## rutile-type silicon(IV) oxide, (001) surface, 6.7 Å film
HSE06@PBE results
theoretical energy gap: 4.22 eV
measured: bulk SiO2 (P42/mnm): optical gap = 8.75 eV (single crystal, 290 K, optical absorption threshold)

## As2GaLiNa2 (Cmce), (110) surface, 4.6 Å film
PBE0@PBE results
theoretical energy gap: 2.10 eV

## CdGeSrTe4, (100)-oriented film, about 13 Å thick (on the ordered crystal's own axes)
HSE06@PBE results
theoretical energy gap: 1.11 eV

## AlAs, (10-10) film, about 14 Å thick, with N for the outermost As
PBE+D3(BJ) results
theoretical energy gap: 1.05 eV

## Na5Li3O4 (P-43m)
HSE06+D3(BJ) results
theoretical energy gap: 4.06 eV

## N3Ta2Zr (P-62m)
optB88-vdW results
theoretical energy gap: 0.00 eV

## Cd3S3SeZn (Amm2)
r²SCANh results
theoretical energy gap: 2.08 eV

## Pb4SO3 (Pm)
hybrid DFT (HSE06) results
theoretical energy gap: 2.07 eV

## Ga2SeTe (P6_3mc)
HSE06@PBE results
theoretical energy gap: 1.07 eV
measured: GaTe0.5Se0.5 (alloy, monoclinic, C2/m): band gap = 1.8 eV (nanostructure, photoluminescence)

## 3C-carborundum (F-43m), (110) surface, 7.7 Å film, hydrogen-capped
DFT-PBE results
theoretical energy gap: 2.09 eV
measured: bulk SiC (3C, F-43m): band gap = 2.4 eV (300 K)

## ScAlN2 (R-3m), (11-20) surface, 7.6 Å film
BLYP results
theoretical energy gap: 0.73 eV

## Al5GaN6 (P31m), (10-10) surface, 9.4 Å film
DFT-PBE results
theoretical energy gap: 2.75 eV

## Bi2Sb2Se3Te3 (Pm), two-dimensional (2D) nanosheet, 2 layers
PBE+D3(BJ) results
theoretical energy gap: 0.33 eV

## KLi4NbO5 (P-1)
PW91 results
theoretical energy gap: 4.05 eV

## CaIn2 (P6_3/mmc), (11-20) surface, 7.3 Å film
DFT (LDA) results
theoretical energy gap: 0.00 eV

## GeLi4S6Si (Cm), (010) surface, 11.8 Å film
HSEsol results
theoretical energy gap: 3.47 eV

## BiSbSe2Te (R3m)
HSE03 results
theoretical energy gap: 0.59 eV
measured: BiSbSe2Te (alloy, R-3m): band gap = 0.26 eV (5 K, onset of infrared transmittance)

## GeSe2Sn (Pmc2_1)
HSE06@PBE results
theoretical energy gap: 1.08 eV

## β-trisilicon tetranitride, (0001) surface, 7.3 Å film
HSE06@PBE results
theoretical energy gap: 3.26 eV
measured: bulk Si3N4 (amorphous): band gap = 4.8 eV (photoelectron spectroscopy)

## CdHg3I2Br6 (Pmm2)
HSE06@PBE results
theoretical energy gap: 2.17 eV

## MnNi (R-3m), (10-10) surface, 4.9 Å film
DFT-PBE results
remark: doubtful
theoretical energy gap: 0.00 eV
measured: bulk MnNi (L1_0, P4/mmm): band gap = 0 eV (a metal, no gap)

## Mg6SSe2Te3 (Cm)
HSE06@PBE results
theoretical energy gap: 2.60 eV

## In2CS (P3m1), (11-20) surface, 5.7 Å film
DFT (LDA) results
remark: doubtful: the gap is so narrow that the bands may be crossed or inverted
theoretical energy gap: 0.12 eV

## S2Sb3Sc3SeTe6, two-dimensional (2D) nanosheet
RPBE results
theoretical energy gap: 0.84 eV